| formula | symmetry | measured | functional | remark | result |
|---|---|---|---|---|---|
| Sc2OSI2 | P21/m | - | HSE06 hybrid DFT | - | theoretical least direct gap 2.81 eV |
| Zn2NF (zinc nitride fluoride) | Pmc2_1 | - | r2SCAN meta-GGA | - | formation energy -1.01 eV/atom |
| Rb2Ca2TeO6 | C2/m | - | r2SCAN meta-GGA | - | net magnetic moment 0.00 μB/atom |
| Zr2Ge | I4/mcm | - | DFT (PBEsol) | - | volume 19.4 Å³/atom |
| Zr6Sb2Se | P-62m | - | r2SCAN meta-GGA | - | theoretical band gap 0.00 eV |
| Ge2SeS | Pmc2_1 | Ge2SeS (alloy, Pnma): smallest direct gap 1.38 eV (polarised absorption and photoreflectance) | HSE06 hybrid DFT | - | theoretical least direct gap 1.63 eV; density 4.63 g/cm³; energy above competing phases 63 meV/atom |
| Heusler Co2MnSi | Fm-3m | - | r2SCAN, Reuss's bound at 300 K | - | Reuss bulk modulus at 300 K by r2SCAN 226.8 GPa |
| LuMg2Zn4 | I4/mmm | - | DFT (PBE) | - | volume 18.4 Å³/atom |
| CuGaSi2As4 | I-4 | - | HSE06 hybrid DFT | - | volume 21.1 Å³/atom |
| Na4Cr2O8·3H2O | Fdd2 | - | r2SCAN, of the electrons alone, at long wavelengths | - | refractive index 1.622; birefringence 0.029 |
| RhPS | Pmn21 | - | r2SCAN meta-GGA | - | theoretical least direct gap 1.21 eV |
| InHfBr3F2 | Cm | - | r2SCAN+rVV10 with independent particles and G0W0's gap, where absorption reaches 1 per μm | by direct transitions alone, 0.70 eV above the indirect gap | photon energy at which absorption reaches 1 per μm 5.36 eV |